Calculated properties

| formula | space group | case | functional | result | expt. |
|---|---|---|---|---|---|
| MgAgAs-type LuNiSb | - | - | r²SCAN | lowest optical phonon at the zone centre (negative if imaginary) 160.1 cm⁻¹; mean lattice thermal conductivity at 300 K 11.10 W/(m K); mean lattice thermal conductivity at 300 K with a single isotope of each element 11.34 W/(m K) | thermal conductivity = 5.9 W/(m K) (polycrystal, 300 K, less the electrons' part, laser flash) |
| MoPt2-type Pt2W | - | at 12 GPa | r²SCAN | lowest optical phonon at the zone centre (negative if imaginary) 118.7 cm⁻¹ | - |
| Ge4SiSn | P3m1, #156 | - | PET-OMAD-S (machine-learned potential) | volume 24 Å³ per atom | - |
| Ba2CaNbO6 | C2/m | -3% uniaxial strain along [100] | HSE06 | density of states within about 0.2 eV of the Fermi level 0.641 states/eV per atom; energy relative to the unstrained cell 4.561 meV/atom; uniaxial stress, positive in tension -3.950 GPa | - |